{"compound": "SrRh2Ga3", "space_group": "P6/mmm", "method": "r²SCAN", "atomic volume [Å3/atom]": 18.2}
{"compound": "B1 Ni3", "space_group": "Pnma", "experiment": "volume = 9.48 Å³/atom (293 K, diffraction)", "method": "GGA-PBEsol", "atomic volume [Å3/atom]": 9.1}
{"compound": "Ge1 Mo12 O48 Zn11", "space_group": "C2", "system": "no spin", "method": "r²SCANh", "atomic volume [Å3/atom]": 10.8}
{"compound": "Cu16 Fe1 Mg7 O32", "space_group": "C2", "method": "r²SCAN+U", "atomic volume [Å3/atom]": 11.2}
{"compound": "Ag1 O8 V3", "space_group": "P2_1/m", "method": "r²SCAN", "atomic volume [Å3/atom]": 12.4}
{"compound": "Pd2 Si1 Tm1", "space_group": "Pnma", "method": "r²SCAN", "atomic volume [Å3/atom]": 17.0}
{"compound": "Co1 Ni1 Si4", "space_group": "P4/mmm", "method": "r²SCAN", "atomic volume [Å3/atom]": 12.6}
{"compound": "C3 Hf4", "space_group": "C2/c", "method": "r²SCAN", "atomic volume [Å3/atom]": 14.3}
{"compound": "Fe64 Si63 V1", "space_group": "Pm-3m", "method": "r²SCAN", "atomic volume [Å3/atom]": 10.2}
{"compound": "NiGeTeO6", "space_group": "P312", "method": "HSE", "atomic volume [Å3/atom]": 10.6}
{"compound": "Cu2PSe3", "space_group": "Pnnm", "method": "r²SCAN+rVV10", "atomic volume [Å3/atom]": 20.9}
{"compound": "Ti2AgSi2", "space_group": "P4/mbm", "method": "r²SCAN", "atomic volume [Å3/atom]": 15.3}
{"compound": "C2 Ga1 V4", "space_group": "P6_3/mmc", "method": "r²SCAN", "atomic volume [Å3/atom]": 11.3}
{"compound": "Mn2 Ta1", "space_group": "P6_3/mmc", "experiment": "volume = 13.26 Å³/atom (diffraction)", "method": "r²SCAN", "atomic volume [Å3/atom]": 14.2}
{"compound": "Au1 Te3 Tl1", "space_group": "C2/c", "method": "r²SCAN+rVV10", "atomic volume [Å3/atom]": 32.2}
{"compound": "ordered Mg1.5Hg0.5Ag", "space_group": "P-3m1", "method": "r²SCAN+rVV10", "atomic volume [Å3/atom]": 18.5}